## AlMo$_{2}$(BO$_{3}$)$_{3}$ (space group P$\bar{3}$c1, trigonal)
r2SCAN+U results
ρ$_{calc}$: 4.67 g/cm³
ΔE vs. competing phases: 1 meV atom⁻¹

## Tl$_{2}$CdSnTe$_{4}$ (space group I$\bar{4}$2m, tetragonal)
G₀W₀@r2SCAN (with r2SCAN's spin-orbit coupling added) results
calculated lowest direct energy gap at the G0W0 level including spin–orbit interaction: 1.06 eV
calculated difference between the direct and fundamental band gaps (G0W0+SOC): 0.14 eV

## ordered MoFeGe$_{0.25}$Si$_{0.75}$ (space group Pm, monoclinic)
r2SCAN meta-GGA results
total magnetic moment per atom: 0.00 μB per atom

## Ba$_{4}$Mo$_{2}$TcO$_{12}$ (space group R$\bar{3}$m, rhombohedral)
r2SCAN+U results
E(lowest collinear) − E(spin spiral): 5.7 meV per magnetic atom
spin-spiral twist rate q: 208 ° per nm
pitch length of the magnetic spiral: 17 Å
deviation from collinearity of the nearest mutually rotated spins in the spin spiral: 60 °

## Bi2PN (space group P21)
r2SCAN+rVV10 results
atomic volume: 24.5 A^3/atom

## FeRu$_{3}$ (space group P$\bar{6}$m2, hexagonal), double counting: fixed, bands: pbesol, kelvin: 600
PBEsol+DMFT at 600 K with a fixed double counting, paramagnetic results
gap in the paramagnetic DMFT spectral function: 0.0 eV
correlation-induced mass enhancement calculated with DMFT: 1.66
Sommerfeld parameter γ per f.u. in dynamical mean-field theory (DMFT): 15.8 mJ/(mol K²)
largest long-time local moment (z component, paramagnetic DMFT): 1.01 Bohr magnetons
highest DMFT-calculated instantaneous local moment along the quantization axis: 2.17 Bohr magnetons

## MgNi$_{6}$Ga (space group P4/mmm, tetragonal)
DFT (PBEsol) results
formation energy: -0.18 eV atom⁻¹

## Au$_{2}$Hf$_{2}$O$_{5}$ (space group P2$_{1}$/c, monoclinic)
r2SCAN meta-GGA results
formation energy: -2.47 eV atom⁻¹

## NaCaGd$_{2}$Y$_{3}$O$_{5}$Br$_{2}$Cl$_{4}$ (space group Cm, monoclinic)
r2SCAN meta-GGA results
ρ$_{calc}$: 3.96 g/cm³
ΔE vs. competing phases: 90 meV atom⁻¹
atomization energy per atom: 5.49 eV atom⁻¹

## CaScCF (space group R-3m)
r2SCAN meta-GGA results
atomic volume: 17.2 A^3/atom

## LiTaNb$_{2}$N$_{4}$ (space group Pnnm, orthorhombic)
r2SCAN meta-GGA results
modulus of rigidity (G): 202 GPa
elastic modulus (E): 488 GPa

## Y$_{2}$MgMoO$_{6}$ (space group Pmmn, orthorhombic)
r2SCAN meta-GGA results
ρ$_{calc}$: 5.00 g/cm³
ΔE vs. competing phases: 154 meV atom⁻¹
atomization energy per atom: 6.32 eV atom⁻¹
D(E$_{F}$): 0.15 per eV per atom

## Mn$_{3}$AlAs$_{3}$ (space group P4$_{2}$/mnm, tetragonal)
r2SCAN+rVV10 results
atomic volume: 20.9 A^3/atom

## MoN2 (space group P-6m2)
r2SCAN meta-GGA results
bulk modulus K: 349 GPa
expt.: MoN2 (3-layer polytype, R3m): bulk modulus 77 GPa (powder, 300 K, synchrotron XRD in diamond-anvil cell)

## CuCoO2 (space group P-1)
r2SCAN+U results
ρ$_{calc}$: 5.15 g/cm³
ΔE vs. competing phases: 207 meV atom⁻¹

## V$_{2}$OS$_{3}$ (space group Pm, monoclinic)
r2SCAN+rVV10 results
remark: the magnetic order is undecided
largest atomic magnetic moment: 0.96 Bohr magnetons
μ$_{0M}$: 0.00 T
abs(P(E$_{F}$)): 0.00 %
E(lowest non-FM order) − E(FM): -2 meV per magnetic atom

## Sr3AsP (space group R3c)
HSE06 hybrid DFT results
calculated smallest valence-to-conduction band separation at the same k-point: 1.58 eV

## Mn$_{2}$Ni$_{2}$GeSb (space group I$\bar{4}$2d, tetragonal)
r2SCAN meta-GGA results
ρ$_{calc}$: 7.40 g/cm³
ΔE vs. competing phases: 58 meV atom⁻¹
atomization energy per atom: 4.00 eV atom⁻¹
D(E$_{F}$): 0.40 per eV per atom

## La$_{3}$CuO$_{5}$ (space group P2$_{1}$/m, monoclinic)
r2SCAN meta-GGA results
formation energy: -3.14 eV atom⁻¹

## NbVMn$_{4}$ (space group F$\bar{4}$3m, cubic), (111)-oriented surface
r2SCAN meta-GGA results
surface energy per unit area: 2.15 J/m²

## Ba$_{2}$GaO$_{3}$ (space group P2$_{1}$, monoclinic)
r2SCAN meta-GGA results
calculated smallest valence-to-conduction band separation at the same k-point: 2.03 eV

## ordered CuIn$_{0.4}$Ga$_{0.5}$Al$_{0.1}$S$_{2}$ (space group I$\bar{4}$, tetragonal)
r2SCAN meta-GGA results
total magnetic moment per atom: 0.00 μB per atom

## SrZnSb3 (space group C2/m)
r2SCAN meta-GGA results
ρ$_{calc}$: 5.90 g/cm³
ΔE vs. competing phases: 82 meV atom⁻¹
atomization energy per atom: 2.65 eV atom⁻¹
D(E$_{F}$): 0.20 per eV per atom

## tetrapalladium sulfide (space group P$\bar{4}$2$_{1}$c, tetragonal)
r2SCAN+DMFT at 600 K with a fixed double counting results
spectral weight on magnetic ions normalised to the total at the poorer edge of the DMFT energy gap, assigned 0 if there is no gap or a broad band sets it: 0.00 %

## Fe$_{6}$GaH (space group R$\bar{3}$, rhombohedral)
DFT (PBEsol) results
largest atomic magnetic moment: 1.92 Bohr magnetons
μ$_{0M}$: 1.81 T
abs(P(E$_{F}$)): 17 %
E(lowest non-FM order) − E(FM): 7 meV per magnetic atom

## CuAuGeSe$_{3}$ (space group Cc, monoclinic)
r2SCAN+rVV10 results
formation energy: -0.15 eV atom⁻¹

## Y$_{3}$BiO$_{6}$ (space group I4$_{1}$/acd, tetragonal)
r2SCAN+rVV10 results
ρ$_{calc}$: 6.36 g/cm³
ΔE vs. competing phases: 21 meV atom⁻¹
atomization energy per atom: 6.53 eV atom⁻¹

## PbTiO$_{4}$ (space group Pbca, orthorhombic)
r2SCAN+rVV10 results
formation energy: -2.19 eV atom⁻¹

## Ba$_{2}$Mg$_{3}$O$_{5}$ (space group P4/nmm, tetragonal)
r2SCAN meta-GGA results
atomic volume: 14.0 A^3/atom

## V$_{3}$Rh$_{2}$ (space group I4/mmm, tetragonal)
r2SCAN meta-GGA results
largest atomic magnetic moment: 1.26 Bohr magnetons
μ$_{0M}$: 0.00 T
abs(P(E$_{F}$)): 0.00 %
E(lowest non-FM order) − E(FM): -67 meV per magnetic atom

## YIn3N4 (space group P3m1)
r2SCAN meta-GGA results
ρ$_{calc}$: 6.60 g/cm³
ΔE vs. competing phases: 27 meV atom⁻¹
atomization energy per atom: 4.35 eV atom⁻¹
D(E$_{F}$): 0.10 per eV per atom

## NiGa (space group P213), (100) surface, no spin
DFT (PBEsol) results
E$_{vac}$ − E$_{F}$: 4.51 eV